Computed values

formula & symmetry & system & method & remark & result & experiment \\
\hline
MgGaAs & C2 & (100) surface, 11.1 Å film & DFT-LDA & doubtful: it includes the strain energy of another functional's geometry & E_surf 0.7 J m-2 & - \\
intermetallic Sc₄IrNi₂ & R3̄m, no. 166 & - & r²SCAN & - & formation enthalpy -0.6 eV atom⁻¹ & - \\
intermetallic Ag₂Cu₅Al₅ & P3m1, no. 156 & - & rev-vdW-DF2 & - & density of states within about 0.4 eV of the Fermi energy 0.317 states/eV per atom & - \\
Ti₅Pt₅Ge₂Si₃ & Imm2, no. 44 & neutral antisite germanium on the silicon sublattice (site 2 of 2), 30-atom cell, from the pure elements & HSE & doubtful: it includes the strain energy of another functional's geometry & defect formation enthalpy ΔH_f 0.2 eV & - \\
Ga3AlSe3S & P3m1 & Te substituting for Se (site 6 of 6), 1 in 18 & DD-RSH-CAM & - & calculated largest energy gap near the Fermi level 2.159 eV; calculated highest occupied to lowest unoccupied eigenvalue gap 2.159 eV & - \\
intermetallic MnPtCu₂ & I4/mmm, no. 139 & - & r²SCAN & - & formation enthalpy -0.3 eV atom⁻¹ & - \\
Al2Se3 & P3m1 & - & DFT-LDA & - & volume per atom 22 Å³/atom & Al2Se3 (Cc): volume = 24.63 Å³/atom (diffraction) \\
intermetallic Ag₄Cu & R3̄m, no. 166 & (101̄1) face, 9.8 Å film & HSE12s & - & density of states within about 0.2 eV of the Fermi energy 0.264 states/eV per atom & - \\
MgLa₂SiO₆ & R3̄, no. 148 & copper atom occupying a magnesium lattice site, 1 in 7 & MS1 & doubtful: the run may have ended in a false, metastable or unconverged electronic or spin state & calculated largest energy gap near the Fermi level 2.741 eV; calculated highest occupied to lowest unoccupied eigenvalue gap 0.000 eV & - \\
rubidium telluride Rb₂Te₅ & C2/m, no. 12 & (001) face, 5.1 Å film & vdW-DF2 & - & calculated lowest direct bandgap 0.675 eV & - \\
intermetallic Sc₂Zr₂Ag & I4/mmm, no. 139 & neutral antisite scandium on the zirconium sublattice, 25-atom cell & r²SCAN & - & density of states within about 0.4 eV of the Fermi energy 1.188 states/eV per atom & - \\
intermetallic Mg₃RuPd₂Sn₃ & P6̄2m, no. 189 & - & GGA-PBEsol & - & B_0 101 GPa & - \\